As measured, KLaS2 (R-3m) has a band gap of 3.82 eV (doped, band edge in photoluminescence excitation). With DFT-HSE06, we obtain for a (11-20) slab of potassium lanthanum sulfide in R-3m, #166 (film thickness 8.5 Å) a theoretical E_gap of 3.49 eV.